First-principles data

WS2 (P63/mmc), uniaxially strained by +2% along [11-20] by PBE+D3(BJ) => unit cell dimension c 12.11 Å, volumetric mass density 7.772 g/cm3, mean distance to the closest neighbouring atom 2.402 Å, smallest first-neighbour distance of tungsten 2.402 Å, longest W bond length in the first coordination shell 2.418 Å, mean lateral strain ε_lat -0.342 % [expt.: unstrained WS2 (P63/mmc): density = 7.6 g/cm³; unstrained WS2 (tungstenite, P63/mmc): a = 3.154, c = 12.362 Å]
Ga7P4As3 (R3m) by PET-OMat-S (machine-learned potential) => incompressibility 67 GPa
LaYAl2O6 (Fm-3m) by DFT (PBEsol) => formation energy per atom -3.4 eV atom⁻¹
Hf2TiO6 (C222), shear strain of +1.2% between the [100] and [010] directions by PET-OMat-S (machine-learned potential) => total energy per atom referenced to zero strain 0.181 meV per atom, shear stress 0.206 GPa
Sr2CuCoO6 (P4/mmm), +2% uniaxial strain along [100], other dimensions held by DFT (PBEsol) => magnetic moment 0.3 Bohr magnetons per atom
Pb2SnTiO6 (P4/mmm) by DFT (PBE) => calculated E_g^dir 2.325 eV
CuAlTi2O6 (R3) by r2SCAN meta-GGA => formation energy per atom -2.8 eV atom⁻¹
ZnNiTe2 (R3m) by MACE-MPA-0 (machine-learned potential) => cell volume per atom 26 Å³ per atom
ZrHf (Cm) by DFT (PBEsol) => average of the 12 shortest interatomic distances from the Zr site 3.151 Å
SnZnPAs (I212121), -3% biaxial strain in (001), no Poisson relaxation by DFT (PBE) => electron band mass 0.04 m₀
GaN, keeping the AlN lattice by r2SCAN meta-GGA (remark: without LO-TO splitting) => highest Γ-point phonon frequency 782 1/cm [expt.: unstrained GaN (P63mc): highest zone-centre phonon = 692 cm⁻¹ (300 K, inelastic x-ray scattering)]
Ni2CoSi6 (I4/mmm) by DFT (PBE) => formation energy per atom -0.4 eV atom⁻¹
GeSe, sheet, -2% uniaxial strain in its plane, at right angles to a shortest lattice vector by HSE06 hybrid DFT => calculated E_g^dir 1.166 eV
B3NP2 (P3m1), uniaxially strained by +0.75% along [11-20] by GFN1-xTB (tight binding) (remark: doubtful: the gap is so narrow that the bands may be inverted) => harmonic mean of the directional hole effective masses 0.366 m₀
TaScO4 (P21), uniaxially strained by +1% along [100] by DFT (PBE) => cell volume per atom 11 Å³ per atom
MoTaS2Se2 (P3m1) by DFT-LDA => cell volume per atom 19 Å³ per atom
Cu2Na2TeO6 (C2/m), uniaxially strained by +1% along [001] by DFT (PBEsol) => largest single-site spin moment (m_max) 0.543 μB, total energy per atom referenced to zero strain 0.358 meV per atom, uniaxial stress (+ tensile, − compressive) 0.952 GPa
TaLuO4 (P-4m2), at 4.5 GPa by PBE0@PBE => calculated E_g^dir 5.883 eV
Mo2S3Se (P-3m1), biaxially strained by +2% in the (0001) plane by GFN1-xTB (tight binding) (remark: doubtful: it relaxed to a cell whose proportions differ from the given one's by over 8%) => cell volume per atom 19 Å³ per atom
ZnBe5 (P6/mmm), keeping the Be5Sc lattice by DFT (PBE) => electronic density of states near the Fermi level (within about 0.2 eV) 0.211 states/eV per atom
NiCo2Fe3 (P-3m1) by DFT (PBEsol) => formation energy per atom 0.0 eV atom⁻¹
Sb2S3, sheet, in-plane strain: -0.75%, biaxial by DFT (PBEsol) => harmonic mean of the directional hole effective masses 1.866 m₀, total energy per atom referenced to zero strain 0.528 meV per atom, mean in-plane 2D stress (positive = tensile) -0.258 N/m
Cd2MgS2Se (P3m1), at 2 GPa by CHGNet 0.3.0 (machine-learned potential) => cell volume per atom 25 Å³ per atom
Ir3Ta (Pm-3m), keeping the FeIr3 lattice by r2SCAN+rVV10 => incompressibility 493 GPa